Computed values

| formula | space group | system | theory | remark | result | experiment |
|---|---|---|---|---|---|---|
| Hg2OS | Cm, no. 8 | - | DFT (r2SCAN) | - | mean radius of the first coordination shell around the mercury site 2.321 Å | - |
| vanadium palladium gold sulfide V2PdAuS4 | P-3m1, no. 164 | - | DFT (PBEsol) | - | compression modulus 128 GPa | - |
| gold indium gallium oxide Au2InGaO4 | Pmma, no. 51 | - | r²SCAN+D3(BJ)-ATM | - | average volume per atom 13 Å³/atom | - |
| ZrPd2Au | I4/mmm | at 10 GPa | hybrid DFT (HSE06) | - | average volume per atom 16 Å³/atom | - |
| ordered Mg0.5Zn0.5O | R3m, no. 160 | under 4 GPa pressure | HSE06+BSE | - | real part of the complex refractive index at 589 nm with excitonic effects 1.992 | - |
| zirconium arsenide Zr2As | I4/mmm, no. 139 | - | DFT (r2SCAN) | - | average volume per atom 20 Å³/atom | - |
| Ag2TeBr6 | R-3, no. 148 | - | HSE06+D3(BJ) | - | compression modulus 21 GPa | - |
| barium germanide Ba2Ge | Fm-3m, no. 225 | - | DFT (r2SCAN) | - | compression modulus 22 GPa | - |
| thortveitite-type In2Ge2O7 | - | (001)-plane biaxial strain: +1% | DFT (r2SCAN) | without LO-TO splitting | ω_max(Γ) 1011 cm-1 | - |
| SrSc2HfO6 | R-3 | - | hybrid DFT (HSE06) | - | calculated E_g 6.2 eV | - |
| NbMoS2Se2 | P-6m2, no. 187 | at the lattice parameters of MoVS2Se2 | HSE06+D3(BJ) | - | calculated E_g 0.0 eV | - |
| Cs2GeClBr5 | I4mm, no. 107 | - | DFT (PBEsol) | - | formation energy per atom -1.3 eV atom⁻¹ | - |
| potassium platinum selenide K2PtSe2 | Immm, no. 71 | shear strain of +2.25% between the [100] and [010] directions | DFT (PBEsol) | - | E(ε) − E(0) 0.769 meV/atom; stress in shear 0.414 GPa | - |
| Ge3Si6C | Cm | - | GFN1-xTB (tight binding) | without LO-TO splitting | ω_max(Γ) 467 cm-1 | - |
| Ni-Co-Pd compound Ni2Co3Pd | P-6m2, no. 187 | - | EAM (force field) | - | average volume per atom 12 Å³/atom | - |
| Hf6CNO | P312, no. 149 | - | MS-B86bl | - | density of states within about 0.2 eV of the Fermi energy 0.645 states/eV per atom | - |
| gold indium antimonide Au2In3Sb | P-4m2, no. 115 | - | hybrid DFT (HSE06) | - | density of states within about 0.2 eV of the Fermi energy 0.310 states/eV per atom | - |
| Ni2Mn2Ba2Sb3As | C2, no. 5 | - | hybrid DFT (HSE06) | doubtful | formation energy per atom -0.7 eV atom⁻¹ | - |
| PtCaGeH | P4/nmm, no. 129 | - | DFT (PBEsol) | - | average volume per atom 16 Å³/atom | - |
| Ta-Pt compound Ta5Pt2 | I4/mmm, no. 139 | - | DFT (r2SCAN) | - | formation energy per atom -0.4 eV atom⁻¹ | - |
| Mo-Cu compound MoCu4 | I4/m, no. 87 | at the lattice parameters of MoNi4 | hybrid DFT (HSE06) | - | calculated E_g 0.0 eV | - |
| zinc-blende BN | - | shear strain of +0.75% between the [110] and [001] directions | DFT (r2SCAN) | - | calculated E_g 5.0 eV | unstrained BN (cubic, F-43m): band gap 6.0 eV (uncertainty 0.5 eV, X-ray emission spectra) |
| Sr3PBr3 | Pm-3m | - | DFT (r2SCAN) | - | CBM effective mass 0.41 m_e | - |
| half-Heusler IrTiSb | - | uniaxial [110] strain of +1.2% | hybrid DFT (HSE06) | - | calculated E_g 1.7 eV | unstrained IrTiSb (F-43m): optical gap 2.4 eV (diffuse reflectance) |
| rhodium bromide RhBr3 | C2/m, no. 12 | under 2 GPa pressure | r²SCAN+D3(BJ) | - | average volume per atom 24 Å³/atom | - |
| zinc-blende AlAs | F-43m | -2% biaxial strain in the (111) plane | PBEsol+D4 | - | E(ε) − E(0) 9.406 meV/atom; average in-plane stress (σ_xx + σ_yy)/2 (tensile > 0) -3.438 GPa | - |
| Ti-Mo-Ni compound TiMoNi | Fmmm, no. 69 | - | DFT (r2SCAN) | - | formation energy per atom -0.2 eV atom⁻¹ | - |
| mercury platinum chloride HgPtCl6 | C2/m, no. 12 | - | vdW-DF | - | calculated lowest direct bandgap 1.041 eV | - |
| Ag2Zn3Al3 | R32 | - | DFT (LDA) | - | formation energy per atom 0.0 eV atom⁻¹ | - |
| Pd-Pt-Al compound Pd2PtAl | P4/mmm, no. 123 | - | SG4 | - | formation energy per atom -0.6 eV atom⁻¹ | - |
| titanium ruthenium iron germanide TiRuFeGe | F-43m, no. 216 | uniaxial [001] strain of +3% | hybrid DFT (HSE06) | - | calculated E_g 1.2 eV | - |
| Mg6GeO8 | Fm-3m | at 12 GPa | DFT (r2SCAN) | - | calculated lowest direct bandgap 5.583 eV | - |